Computed values

compound, space group, system, method, remark, result, measured
tetragonal SrCa2Ga (110), "P4/mmm, no. 123", 5.3 Å film, DFT-PBEsol, -, surface energy σ 0.52 J m⁻², -
tetragonal Cs2SCl4Br2, "I4/mmm, no. 139", -, PET-OMat-S (machine-learned potential), without LO-TO splitting, highest optical phonon frequency at Γ 324 cm^-1, -
TaIrZn2, F-43m, "(110) surface, 8.7 Å film", DFT-PBEsol, -, computed energy gap 0.00 eV, -
tetragonal Ba2SrGa, "P4/mmm, no. 123", "Rb incorporated on the Ba sublattice (RbBa), 1 in 16", DFT (r2SCAN), -, unit-cell edge length a 4.201 Å; cell parameter along the c axis 10.72 Å; average bond length at the dopant site (13 nearest neighbors) 4.106 Å; per-atom volume change ΔV/V0 0.738 %, -
rhombohedral Hf6InN, "R-3, no. 148", "As incorporated on the N sublattice (AsN), 1 in 4", DFT-PBEsol, -, density of states within about 0.4 eV of the Fermi energy 0.868 states/eV per atom, -
rock salt thorium monocarbide (001), "Fm-3m, no. 225", 5.3 Å film, hybrid DFT (HSE06), doubtful: it includes the strain energy of another functional's geometry, surface energy σ 0.78 J m⁻², -
La2OS2, Ibam, "neutral La interstitial, 30-atom cell, from the pure elements", PBEsol+D3, doubtful: it includes the strain energy of another functional's geometry, energy of formation 1.89 eV, -
tetragonal MgAu5Bi, "P4/mmm, no. 123", "Ag incorporated on the Au sublattice (AgAu) (12-fold site), 1 in 20", hybrid DFT (HSE06), -, density of states within about 0.4 eV of the Fermi energy 0.305 states/eV per atom, -
NbSn5, Pmma, "Ti substituting for Nb, 1 in 4", HISS, -, density of states within about 0.4 eV of the Fermi energy 0.344 states/eV per atom, -
tetragonal Ba4CaZn, "P4/mmm, no. 123", -, DFT (LDA), -, density of states within about 0.4 eV of the Fermi energy 1.177 states/eV per atom, -
Zr6Ni2Si5Ge, P1, far pair, hybrid DFT (HSE06), -, density of states within about 0.4 eV of the Fermi energy 0.353 states/eV per atom, -
iron diboride, -, "thin (10-10)-oriented layer, about 10 Å thick, with Co for the outermost Fe", SCAN+rVV10, -, work function φ 4.82 eV, -
Ti3Pt, Pm-3n, "Y substituting for Pt, 25% Y", SG4, "doubtful: the average over energy may be far from the value at the Fermi level itself, and can even change the other way", density of states within about 0.4 eV of the Fermi energy 1.305 states/eV per atom, -
NaH, Fm-3m, "(001) surface, 7.2 Å film", DFT (r2SCAN), -, surface energy σ 0.26 J m⁻², -
orthorhombic MnZn4Ga8, "Immm, no. 71", -, MACE-MPA-0 (machine-learned potential), -, volume per atom 16.6 A^3/atom, -
La2Pd2Ge, -, "(100) film, about 11 Å thick (on the ordered crystal's own axes), with Y for the outermost La", SOGGA, -, work function φ 3.27 eV, -
orthorhombic PdNiIn4, "Fmmm, no. 69", "Zn incorporated on the In sublattice (ZnIn), 1 in 16", DFT (r2SCAN), -, unit-cell edge length a 8.943 Å; unit-cell edge length b 9.053 Å; cell parameter along the c axis 11.55 Å; average bond length at the dopant site (4 nearest neighbors) 2.638 Å; per-atom volume change ΔV/V0 -0.885 %, -
chalcopyrite zinc silicon arsenide, -, "vanadium incorporated on the Si sublattice, 1 in 8", CAM-B3LYP, doubtful, computed largest eigenvalue gap in the neighborhood of the Fermi level 3.470 eV, undoped ZnSiAs2 (I-42d): band gap = 1.7 eV
monoclinic Ti3Al7 (110), "C2/m, no. 12", 7.5 Å film, DFT (r2SCAN), -, work function φ 4.09 eV, -
trigonal Y3IrNi2Al3, "P31m, no. 157", -, OFR2, -, density of states within about 0.4 eV of the Fermi energy 0.767 states/eV per atom, -
SbTeSe, C2/m, "(100) surface, 18.8 Å film", HSE12s, doubtful: it includes the strain energy of another functional's geometry, surface energy σ 0.33 J m⁻², -
tetragonal ScNb2Si2, "P4/mbm, no. 127", -, DFT-PBEsol, -, density of states within about 0.4 eV of the Fermi energy 0.478 states/eV per atom, -
tetragonal LaRuIrB2, "I-4m2, no. 119", -, DFT-PBEsol, -, volume per atom 15.3 A^3/atom, -
tetragonal ordered Ta0.125Nb0.875, "I4/mmm, no. 139", "neutral Nb vacancy (VNb) (site 1 of 3), 32-atom cell, Ta-rich", hybrid DFT (HSE06), doubtful: it includes the strain energy of another functional's geometry, energy of formation 3.26 eV, -
orthorhombic SrCu2O3, "Cmmm, no. 65", "Co incorporated on the Cu sublattice (CoCu), 12.5% Co", DFT (r2SCAN), "doubtful: the cells may be in different spin or electronic states, so their differences needn't come from the stated change", density of states within about 0.4 eV of the Fermi energy 0.178 states/eV per atom; near-EF spin polarization 12.12 %; net spin magnetization integrated over the cell 3.129 Bohr magnetons; maximum site-projected spin moment 1.916 Bohr magnetons, -
CuAgSi4P6, Cm, -, r²SCAN+D4, -, "energy of mixing ΔE_mix (reference states: CuSi2P3 and AgSi2P3, both in space group Imm2) 9.783 meV per atom", -
tetragonal LaIr2Ga2 (100), "P4/nmm, no. 129", 6.4 Å film, DFT-PBEsol, -, density of states within about 0.2 eV of the Fermi energy 0.554 states/eV per atom, -
RbAgGaF6, C2, -, SevenNet-0 (machine-learned potential), doubtful, C44 8.51 GPa; Poisson's ratio νH in the Hill approximation 0.351; polycrystalline P-wave velocity 3.158 km/s; shear sound speed (polycrystalline) 1.512 km/s; Debye temperature derived from elastic moduli 191.2 K, -
monoclinic FeCoMn4, "P21/m, no. 11", -, DFT-PBEsol, doubtful, density of states within about 0.4 eV of the Fermi energy 1.228 states/eV per atom; near-EF spin polarization 9.36 %; maximum site-projected spin moment 1.496 Bohr magnetons, -
tetragonal Zr2PbO2, "I4/mmm, no. 139", "Hf incorporated on the Zr sublattice (HfZr), 25% Hf", DFT (r2SCAN), doubtful, average bond length at the dopant site (4 nearest neighbors) 2.116 Å, -
orthorhombic CdHg3Zn4Te8, "Pmm2, no. 25", -, DFT (r2SCAN), -, computed largest eigenvalue gap in the neighborhood of the Fermi level 0.605 eV; computed highest occupied to lowest unoccupied eigenvalue gap 0.605 eV, -
tetragonal MgZr2Ti, "P4/mmm, no. 123", -, PBEsol+DMFT, -, largest lasting magnetic moment of any d shell in the paramagnetic regime 0.081 Bohr magnetons; largest instantaneous d-electron local moment 1.626 Bohr magnetons; effective mass enhancement 1.035, -